First-principles data

crystal  space group  system  lab value  method  remark  result
monoclinic GeS4Sc2  #12  -  -  DFT (r2SCAN)  -  directionally averaged hole effective mass (harmonic mean) 0.831 mₑ
monoclinic Cd8S3SeTe4  #5  -  -  PET-OMat-S (machine-learned potential)  without LO-TO splitting  highest-frequency Γ mode without LO–TO splitting 248 cm⁻¹
TiPdGe  P-62m  -1% uniaxial strain along [1-100]  -  DFT (r2SCAN)  -  density of electronic states g(E) within roughly 0.2 eV on either side of the Fermi level 0.498 states/eV per atom; strain energy Es 0.910 meV atom⁻¹; uniaxial normal stress (compression negative) -1.647 GPa
UGe2  Cmmm  -  -  DFT-PBEsol  -  longest U–neighbour distance in the first coordination sphere 3.404 Å
TaW4Mo4  I4/mmm  -  -  r²SCAN+rVV10  -  density of electronic states g(E) within roughly 0.2 eV on either side of the Fermi level 0.442 states/eV per atom
Ni8Li  I4/mmm  -  -  DFT-PBEsol  -  K0 188 GPa
monoclinic O4PbPt  #10  -  -  MS-B86bl  -  calculated energy band gap 0.00 eV
tetragonal AgBr7Rb2  #139  -  -  DFT-PBEsol  -  CBM effective mass 0.13 mₑ
monoclinic C4H4Br2HgN2  #15  -  -  HSE06+D3(BJ)  doubtful  directionally averaged hole effective mass (harmonic mean) 0.888 mₑ
Ba2MnZnO2SeS  P3m1  -  -  SOGGA  doubtful: it includes the strain energy of another functional's geometry  E_form -1.68 eV per atom
SiF4  C2/c  -  SiF4 (I-43m): volume 15.83 Å³/atom (diffraction)  r²SCAN+D3(BJ)  -  V/N 13.6 Å3/atom
tetragonal ordered Ta0.2Nb0.8W  #123  -  -  DFT (LDA)  -  density of electronic states g(E) within roughly 0.2 eV on either side of the Fermi level 0.645 states/eV per atom
rhombohedral Co2NiZnZr4  #166  -  -  SevenNet-l3i5 (machine-learned potential)  -  VRH shear modulus G 20.86 GPa; Young's modulus (Voigt–Reuss–Hill average) 59.56 GPa; elastic stiffness coefficient c11 161.3 GPa; elastic stiffness coefficient c12 123.6 GPa; elastic stiffness coefficient c13 123.2 GPa; elastic stiffness coefficient c33 170.3 GPa
In6N4PAs  P3m1  +2% biaxial strain in the (0001) plane  -  DFT-PBEsol  doubtful  strain energy Es 7.330 meV atom⁻¹
orthorhombic HLi2PPb  #63  -  -  HSEsol  -  calculated energy band gap 0.00 eV
LaMnGe  P4/nmm  +1% uniaxial strain along [001]  -  DFT (LDA)  -  strain energy Es 0.262 meV atom⁻¹; uniaxial normal stress (compression negative) 0.410 GPa
triclinic C11H7AuIN  #2  -  -  HSE03  -  calculated energy band gap 3.23 eV
ZrPd2O6  P-31m  -  -  hybrid DFT (HSE06)  -  elastic stiffness coefficient c33 255.7 GPa; elastic stiffness coefficient c44 138.2 GPa; ν (Hill average) 0.306; longitudinal sound velocity vl (polycrystalline) 7.399 km s⁻¹; vt (polycrystal) 3.910 km s⁻¹; θD from elastic constants 582.3 K
VNi5  Cmmm  +3% uniaxial strain along [001]  -  SevenNet-0 (machine-learned potential)  -  V/N 11.0 Å3/atom
rhombohedral Ga4NiRu2Y  #166  on the lattice of YCo2NiGa4  -  SevenNet-l3i5 (machine-learned potential)  -  K0 148 GPa
Ge5SiC4  Cm  -  -  DFT (r2SCAN)  -  calculated energy band gap 0.00 eV
InGa3Al2N6  C222  -  -  DFT-PBEsol  -  E_form -0.74 eV per atom
rhombohedral GeLu4O14Si3  #166  -  -  MACE-MPA-0 (machine-learned potential)  -  K0 215 GPa
tetragonal N4Ti5  #87  -  -  MACE-MPA-0 (machine-learned potential)  -  V/N 10.7 Å3/atom